Calculated properties

KAsF₆ (potassium hexafluoroarsenate) (space group R3̄, #148) by DFT-PBEsol → computed VBM–CBM gap 5.07 eV
cubic strontium fluoride(111) slab, 13.5 Å film by DFT-PBEsol → computed VBM–CBM gap 6.30 eV
Pt₂S₃Te, two-dimensional crystal by HSEsol → computed VBM–CBM gap 0.67 eV
SiC (silicon carbide) (space group P6̄m2, #187) by PBE0@PBE → computed VBM–CBM gap 3.04 eV [observed: SiC (phase not stated): band gap = 3.05 eV (one of several polytypes)]
lead tin oxide (PbSnO₂) (space group P4mm, #99), two-dimensional crystal, 2 layers by HSE06@PBE → computed VBM–CBM gap 2.06 eV
GePtS2Se2 (space group P2/m), sheet, 2 layers by HSEsol → computed VBM–CBM gap 1.52 eV
rock-salt zinc oxide (space group Fm3̄m, #225) by AM05 → computed VBM–CBM gap 1.16 eV [observed: ZnO (P63mc): band gap = 3.2 eV (300 K)]
γ-CuBr (space group F-43m) by DFT-HSE06 → computed VBM–CBM gap 2.18 eV [observed: band gap = 3.08 eV (γ, 0 K, direct)]
magnesium zinc oxide (MgZn₂O₃) (space group Imm2, #44) by DFT-PBE → computed VBM–CBM gap 1.49 eV [observed: MgZn2O3 (alloy, P63mc): band gap = 3.99 eV (film, optical transmission)]
Na₂NbSbO₆ (space group R3, #146) by DFT-PBE → computed VBM–CBM gap 2.72 eV
WSTe (space group R3m, #160), two-dimensional crystal, 1 layer by DFT (LDA) → computed VBM–CBM gap 1.30 eV
intermetallic AuCuAl₂(100) slab (space group P2₁/m, #11), 18.6 Å film by RPBE → computed VBM–CBM gap 0.00 eV
ZnIn2Se4 (space group I-4) by HSE06@PBE → computed VBM–CBM gap 1.70 eV [observed: band gap = 1.82 eV (defect chalcopyrite, 298 K)]
SnMoS2Se2 (space group Cm), sheet, 1 layer by DFT-r2SCAN → computed VBM–CBM gap 0.00 eV
KNaTe (space group Pnma), (001) surface, 9.4 Å film by BLYP → computed VBM–CBM gap 2.00 eV
Th₂SiGe(010) slab (space group Pmc2₁, #26), 5.9 Å film by DFT-r2SCAN → computed VBM–CBM gap 0.00 eV
α-quartz germanium dioxide (space group P3₂21, #154) by DFT-HSE06 → computed VBM–CBM gap 4.91 eV [observed: band gap = 6.6 eV (hexagonal, quartz type)]
intermetallic TiNbCo₂ (space group P4/mmm, #123) by WC → computed VBM–CBM gap 0.00 eV
Pb₆S₅Se(100) slab (space group C2/m, #12), 12.8 Å film by DFT-HSE06 → computed VBM–CBM gap 1.69 eV
Sb₂Se₂Te (space group R3m, #160), two-dimensional crystal, 3 layers by r2SCAN+D3(BJ) → computed VBM–CBM gap 0.16 eV
Sb₂Se₃ (antimony selenide) (space group Pnma, #62), two-dimensional crystal, 2 layers by HSE06@PBE → computed VBM–CBM gap 1.22 eV [observed: bulk Sb2Se3 (orthorhombic, Pnma): band gap = 1.2 eV]
WSeS (tungsten sulfoselenide) (space group C2/m, #12), two-dimensional crystal, 2 layers by HSE06@PBE → computed VBM–CBM gap 1.88 eV [observed: WSeS (P3m1): optical gap = 1.89 eV (film, 1 layer, 4 K, reflectance contrast and photoluminescence)]
InAlPAs(112̄0) slab (space group R3m, #160), 6.2 Å film by HSE06@PBE → computed VBM–CBM gap 1.12 eV
LaSe (lanthanum monoselenide), slab cut parallel to the (001) plane, about 9 Å thick, with Lu for the outermost La by DFT-r2SCAN → computed VBM–CBM gap 0.00 eV